Computed values

crystal; space group; system; method; result; measured
LuCrB4; Cmmm; -; r²SCAN; volume 9.4 Å³/atom; -
NaAgS; Pnma; -; HSEsol; calculated band gap 1.01 eV; -
PbBiTe2Br; R-3m; -; HSE; calculated band gap 1.44 eV; -
YCuTe2; P3m1; -; r2SCAN, of the electrons alone; "refractive index 3.255; birefringence 0.034"; -
Li5Cu2O7(O2)3; P1; -; GGA-PBE; net magnetic moment 0.05 μB/atom; -
Sn3(P2S6)S; R3; -; HSE; calculated band gap 2.03 eV; -
Li7Rh; Fmm2; -; r²SCAN; "density 1.95 g/cm³; cohesive energy 2.06 eV/atom; states at Fermi level 0.377 per eV per atom"; -
β-LiGaO2; -; -; r²SCAN; net magnetic moment 0.00 μB/atom; -
Si2ON2; Pnma; -; r²SCAN; "shear modulus 70 GPa; Young's modulus 150 GPa"; Si2ON2 (Cmc21): shear modulus 100 GPa (ceramic, 99.6% dense), Young's modulus 216.5 GPa (polycrystal, 100% dense, ultrasonic pulse-echo overlap and resonance)
Li6OF4; R-3m; -; r2SCAN+rVV10; formation energy -2.83 eV/atom; -
KCuF4; P4/mbm; -; r2SCAN+rVV10; net magnetic moment 0.00 μB/atom; -
Ag2TcI6; R-3; transition: Néel; r2SCAN+rVV10 fit to orders; Curie-Weiss temperature by the fit to orders -153 K; -
Rh3Ge; Pm-3m; -; GGA-PBE; net magnetic moment 0.00 μB/atom; -
CdFe2S4; I-4; -; r2SCAN+rVV10; "largest atomic moment 3.39 μB; magnetisation 0.00 T; lead of parallel spins over the best other order -526 meV per magnetic atom"; -
NiVO3; Cmcm; -; r²SCAN; formation energy -2.00 eV/atom; -
TlS; Pa-3; -; r²SCAN; formation energy -0.23 eV/atom; TlS (I4/mcm): formation enthalpy -52.72 kJ/mol (298 K)
CaAgVO4; Imma; -; r2SCAN+U; volume 13.3 Å³/atom; CaAgVO4 (Pnma): volume 13.83 Å³/atom (diffraction)
LaAuGa3; I4mm; -; r²SCAN; bulk modulus 89 GPa; -
K4Au5Sn; C2/m; no spin; r²SCAN; "density 7.42 g/cm³; cohesive energy 2.72 eV/atom; states at Fermi level 0.22 per eV per atom"; -
CsVI3; P63/mmc; -; r2SCAN+rVV10; "density 4.93 g/cm³; energy above competing phases -31 meV/atom; cohesive energy 3.28 eV/atom"; -
CrMnOsGa; F-43m; -; r²SCAN; "density 11.13 g/cm³; energy above competing phases -45 meV/atom; cohesive energy 4.60 eV/atom; states at Fermi level 0.33 per eV per atom"; -
IrGe3P3; Cm; -; r²SCAN; net magnetic moment 0.00 μB/atom; -
LiSc2GeSi; Cmmm; -; GGA-PBE; volume 18.4 Å³/atom; -
RuTcI6; R3; -; r2SCAN+rVV10; net magnetic moment 0.00 μB/atom; -